## Sc2TaNbO8 (space group Pnc2), at 12 GPa
r2SCAN results
volume per atom: 11 Å³ per atom

## cesium iridium sulfide (CsIrS2) (space group R3m)
r2SCAN results
volume per atom: 23 Å³ per atom

## silver sodium indium selenide (AgNaIn2Se4) (space group I-42m)
HSE06 results
volume per atom: 29 Å³ per atom

## WIr2Co intermetallic (space group P4/mmm)
SG4 results
volume per atom: 13 Å³ per atom

## Ni5Ga3 intermetallic (space group Cmmm)
HSE12s results
volume per atom: 11 Å³ per atom
measured: volume = 11.92 Å³/atom (diffraction)

## ScAu6Zn intermetallic (space group Cm)
PBEsol results
volume per atom: 17 Å³ per atom

## COS (space group R3m)
HSE06+D3 results
volume per atom: 23 Å³ per atom

## titanium niobium cobalt silicide (TiNb3Co2Si4) (space group C2)
HSE06 results
volume per atom: 14 Å³ per atom